Compound  Symmetry  Case  Functional  Volume per atom [Å^3/atom]  expt.
Ba3GeO  Pm-3m, No. 221  -  PBEsol  29.8  -
Y3Ni2MnAl3  P-62m, No. 189  biaxial ε_∥ = -1.5%, (0001) plane  PBEsol  17.9  -
Hf6NiPt  Pm-3, No. 200  -  r²SCAN+rVV10  18.9  -
ordered YAuSi0.25Ge0.75  Cm, No. 8  biaxial ε_∥ = -1.2%, (010) plane  HSE06  20.3  -
Zr2TiPtSe8  P2/m, No. 10  under 4 GPa  rev-vdW-DF2  21.3  -
ScInTe3  Cmc21, No. 36  -4.5% strain applied along the [100] axis  rev-vdW-DF2  32.1  -
MgNi2Te3  P6322, No. 182  biaxial ε_∥ = +1.6%, (0001) plane  PBEsol+SOC  20.4  -
ZrTaGaC  P-3m1, No. 164  ordered P-3m1 structure with 0% unlike-atom pairs  PBEsol  15.2  -
Ag3AuHg2O8  P-1  -  r2SCAN  13.0  -
IrCuO4  Cmmm, No. 65  -  r²SCAN+rVV10  10.1  -
Sc2SeO5  Aem2, No. 39  -  rVV10  12.7  -
V6CoSi7  P4/mmm, No. 123  -  PET-OMat-S (machine-learned potential)  12.5  -
Fe5Ge  P-3m1, No. 164  -  PBEsol  11.1  -
ordered Zn0.5Cd0.5GeP1.5As0.5  P1, No. 1  -  PBEsol  21.6  -
InGaS3  P61, No. 169  -  PBEsol  23.3  -
beta-Mn2V2O7  C2/m  -2.4% biaxial strain in the (001) plane  PET-OMat-S (machine-learned potential)  13.1  unstrained Mn2V2O7 (C2/m): volume = 12.85 Å³/atom (diffraction)